DFT results

Crystal & Symmetry & Case & Functional & Remark & Result & lab value \\
\hline
monoclinic Zn$_4$CdSe$_2$Te$_3$ & #8 & neutral vacancy on the Se sublattice (VSe) (next to 2 Cd and 2 Zn), simulation box of 30 atoms & DFT-PBEsol & - & theoretical widest gap near the Fermi level 1.061 eV; theoretical gap between filled and empty levels 1.061 eV & - \\
tetragonal ordered Cd$_{0.5}$Zn$_{0.5}$S & #115 & neutral native S interstitial (S$_{\mathrm{i}}$), simulation box of 32 atoms & evGW@r2SCAN & - & theoretical widest gap near the Fermi level 2.506 eV; theoretical gap between filled and empty levels 2.506 eV & - \\
rhombohedral Al$_2$GaInO$_6$ & #160 & In-site Zn (ZnIn), 1 out of 4 & DFT-HSE06 & - & theoretical widest gap near the Fermi level 3.588 eV; theoretical gap between filled and empty levels 0.000 eV; net spin moment of the cell 1 μB; largest spin moment on one atom 0.141 μB & - \\
Ag2CdSiS3Se & Cm & - & HISS & - & theoretical widest gap near the Fermi level 2.373 eV; theoretical gap between filled and empty levels 2.373 eV & - \\
Hg2Zn3Se5 & Cm & - & r2SCANh & - & theoretical widest gap near the Fermi level 0.767 eV; theoretical gap between filled and empty levels 0.767 eV & - \\
orthorhombic Pt$_3$Ti$_3$GeSi$_2$ & #44 & neutral vacancy on the Ge sublattice (VGe), simulation box of 36 atoms & DFT-HSE06 & doubtful: the moment doesn't fit the electron count, so bands are partly filled on this k-mesh & theoretical widest gap near the Fermi level 0.300 eV; theoretical gap between filled and empty levels 0.000 eV; net spin moment of the cell 1.5 μB; largest spin moment on one atom 0.372 μB & - \\
Ga2Al2AsSb3 & P-4m2 & Zn substituting for Ga, 1 in 8 & DFT-HSE06 & - & theoretical widest gap near the Fermi level 0.968 eV; theoretical gap between filled and empty levels 0.000 eV & - \\
O1-NiO2 & P-3m1 & - & DD-r2SCANH & - & theoretical widest gap near the Fermi level 2.273 eV; theoretical gap between filled and empty levels 2.273 eV & - \\
monoclinic hafnium iodide (HfI$_4$) & #13 & Hf-site Zr (ZrHf), doped with 25% zirconium & optB88-vdW & - & theoretical widest gap near the Fermi level 1.990 eV; theoretical gap between filled and empty levels 1.990 eV & - \\
monoclinic ordered In$_{0.5}$Ga$_{0.5}$N & #9 & neutral vacancy on the Ga sublattice (VGa) (site 2 of 2), simulation box of 32 atoms & r2SCANh & - & theoretical widest gap near the Fermi level 0.786 eV; theoretical gap between filled and empty levels 0.786 eV; net spin moment of the cell 3 μB; largest spin moment on one atom 0.681 μB & In0.5Ga0.5N (alloy, wurtzite, P63mc): band gap = 1.75 eV (film, 295 K, optical absorption) \\
triclinic BaBS$_3$ & #1 & - & DD-RSH-CAM & - & theoretical widest gap near the Fermi level 3.572 eV; theoretical gap between filled and empty levels 3.572 eV & - \\
Sr2OTe & P4/nmm & - & DD-r2SCANH & - & theoretical widest gap near the Fermi level 3.568 eV; theoretical gap between filled and empty levels 3.568 eV & - \\
monoclinic ordered Sc$_{0.5}$Ga$_{0.5}$N & #12 & - & DFT-HSE06 & - & theoretical widest gap near the Fermi level 2.365 eV; theoretical gap between filled and empty levels 2.365 eV & - \\
monoclinic Sr$_4$GeSeI$_2$ & #10 & neutral vacancy on the Se sublattice (VSe), simulation box of 32 atoms & B3LYP & - & theoretical widest gap near the Fermi level 1.228 eV; theoretical gap between filled and empty levels 1.228 eV & - \\
cubic tripotassium bismuthide & - & Bi-site Sb (SbBi), 1 out of 8 & DFT-HSE06 & - & theoretical widest gap near the Fermi level 0.740 eV; theoretical gap between filled and empty levels 0.740 eV & - \\
tetragonal Na$_2$H$_4$AlO$_4$Cl & #129 & - & PBEsol+D3(BJ) & - & theoretical widest gap near the Fermi level 4.511 eV; theoretical gap between filled and empty levels 4.511 eV & - \\
β-tellurium(I) iodide & - & Te-site Se (SeTe) (5-fold site), 1 out of 12 & TM & - & theoretical widest gap near the Fermi level 0.807 eV; theoretical gap between filled and empty levels 0.807 eV & undoped TeI (β, C2/m): band gap = 0.78 eV (single crystal, thermal gap from conductivity, electrical conductivity vs temperature) \\
tetragonal GaK$_4$Br$_5$ & #79 & neutral vacancy on the Br sublattice (VBr) (5-fold site), simulation box of 30 atoms & DD-RSH-CAM & - & theoretical widest gap near the Fermi level 2.984 eV; theoretical gap between filled and empty levels 2.453 eV; net spin moment of the cell 1 μB; largest spin moment on one atom 0.350 μB & - \\
fergusonite YNbO4 & C2/c & Au substituting for Nb, 1 in 8 & SCAN0 & - & theoretical widest gap near the Fermi level 4.149 eV; theoretical gap between filled and empty levels 4.149 eV & undoped YNbO4 (monoclinic fergusonite, C2/c): band gap = 4.55 eV (powder, UV-vis diffuse reflectance) \\
monoclinic ordered CdSe$_{0.2}$Te$_{0.8}$ & #8 & - & DFT-PBEsol & - & theoretical widest gap near the Fermi level 0.493 eV; theoretical gap between filled and empty levels 0.493 eV & CdSe0.2Te0.8 (alloy, F-43m): band gap = 1.43 eV (photoluminescence) \\
rhombohedral Al$_7$GaAs$_4$Sb$_4$ & #160 & - & M05-2X & - & theoretical widest gap near the Fermi level 3.217 eV; theoretical gap between filled and empty levels 3.217 eV & - \\
trigonal Cd$_6$S$_5$Se & #157 & - & DD-RSH-CAM & - & theoretical widest gap near the Fermi level 2.462 eV; theoretical gap between filled and empty levels 2.462 eV & - \\
triclinic AgCr$_3$O$_8$ & #2 & neutral vacancy on the Cr sublattice (VCr) (6-fold site), simulation box of 36 atoms & r2SCAN+rVV10 & doubtful: the moment doesn't fit the electron count, so bands are partly filled on this k-mesh & theoretical widest gap near the Fermi level 1.151 eV; theoretical gap between filled and empty levels 0.000 eV & - \\
trigonal mercury monoxide (HgO) & #154 & Hg-site Zn (ZnHg), 1 out of 12 & MGGAC & - & theoretical widest gap near the Fermi level 1.458 eV; theoretical gap between filled and empty levels 1.458 eV & undoped HgO (Pnma): band gap = 2.19 eV (photoconductivity) \\